Simulation summary

DFT-PBEsol run on Ti2PbSrO6 [Pmm2, No. 25] (remark: doubtful) finished: reciprocal of the direction-averaged inverse hole effective mass = 1.432 m0
DFT-r2SCAN run on Co2FeMoP2 [P-62m, No. 189] (remark: doubtful) finished: V/N = 11.5 Å³ per atom
SevenNet-0+D3(BJ) (machine-learned potential) run on antiperovskite SnCa3O [Pm-3m, No. 221] finished: V/N = 21.8 Å³ per atom [lab value: volume 22.59 Å³/atom (diffraction)]
revPBE run on BaCuOF [P4/nmm] finished: average electron effective mass = 0.45 m0
PBE+U run on ZnCu3Mn2F12 [Cmmm, No. 65] finished: lattice parameter a = 6.899 Å, b lattice parameter = 6.914 Å, lattice parameter c = 9.543 Å
DFT-PBE run on IrTiO4 [Cmmm, No. 65] finished: density of states N(E) averaged over approximately EF ± 0.2 eV = 0.393 states/eV per atom
DFT-PBE run on rhombohedral BaTiO3 [R3m] finished: ΔHf = -3.10 eV per atom [lab value: BaTiO3 (P4mm): formation enthalpy -1659.8 kJ/mol (298 K)]
DFT-PBE run on ZrSe2 [P42/nmc] finished: V/N = 24.3 Å³ per atom
DFT (LDA) run on ordered ZrSe1.5S1.5, 2D slab, under an in-plane biaxial strain of +1% finished: calculated Eg^dir = 0.488 eV
mBJ run on YLuO3 [P3m1, No. 156], same cell size and shape as LaYO3 finished: reciprocal of the direction-averaged inverse hole effective mass = 1.354 m0
DFT-PBEsol run on La2CoZrO6 [P4/mmm] finished: V/N = 12.5 Å³ per atom
optB88-vdW run on BiSbS3 [C2, No. 5] finished: average electron effective mass = 0.30 m0
DFT (LDA) run on Hg2Cd3S2Te3 [Cm, No. 8], (001)-plane biaxial strain: -1.5% finished: lattice parameter a = 22.36 Å, b lattice parameter = 4.291 Å, lattice parameter c = 6.248 Å, mass density = 6.819 g/cm3, mean nearest-neighbour (NN) spacing = 2.605 Å, shortest Hg nearest-neighbour distance = 2.535 Å
EAM (force field) run on NiPt2Co [Pmmm, No. 47], (100)-plane biaxial strain: -1.5% finished: strain energy per atom = 5.008 meV/atom, average in-plane stress (σxx + σyy)/2 (tensile > 0) = -4.168 GPa
DFT-r2SCAN run on titanium orthosilicate [F-43m, No. 216] finished: V/N = 20.5 Å³ per atom
rev-vdW-DF2 run on MgPbS2 [R3m, No. 160] finished: lowest Γ-point phonon frequency excluding acoustic modes (imaginary reported as negative) = 28.47 cm-1
rev-vdW-DF2 run on carbon [Fmmm, No. 69], +2% [100] uniaxial strain finished: lattice parameter a = 2.516 Å, b lattice parameter = 4.255 Å, lattice parameter c = 6.675 Å, mass density = 2.233 g/cm3, mean nearest-neighbour (NN) spacing = 1.423 Å, shortest C nearest-neighbour distance = 1.423 Å [lab value: C (Fmmm): a = 2.456, b = 4.254, c = 6.696 Å (diffraction, on the paper's own axes); unstrained C (hexagonal, P63/mmc): density 2.25 g/cm³ (293 K)]
DFT-PBE run on AlB3N4 [P-43m, No. 215], +4.5% [111] uniaxial strain finished: lattice parameter a = 3.883 Å, mass density = 3.280 g/cm3, mean nearest-neighbour (NN) spacing = 1.638 Å, shortest Al nearest-neighbour distance = 1.795 Å, longest center-to-vertex distance in the Al coordination polyhedron = 1.827 Å, average strain perpendicular to the loading direction = -0.598 %
DFT-PBEsol run on indium monobismuthide [R-3m, No. 166] finished: mass density = 9.449 g/cm3, mean nearest-neighbour (NN) spacing = 3.407 Å, lattice parameter a = 3.447 Å, lattice parameter c = 16.59 Å, shortest interatomic distance involving Bi = 3.407 Å
DFT-PBEsol run on AgNi [P3m1] finished: ΔHf = 0.21 eV per atom
DFT (LDA) run on AlGaIn2Sb4 [P-4m2, No. 115] finished: bulk modulus = 51 GPa
DFT-PBEsol run on MgZnTe2 [R3m] finished: lowest Γ-point phonon frequency excluding acoustic modes (imaginary reported as negative) = 39.19 cm-1
HSE06@PBE run on rock-salt NaCl finished: calculated Eg^dir = 6.472 eV [lab value: band gap 9.0 eV]
DFT-PBE run on W2ZnCdO8 [P2, No. 3], +2.4% [100] uniaxial strain finished: strain energy per atom = 2.685 meV/atom, σ (uniaxial, tension positive) = 2.982 GPa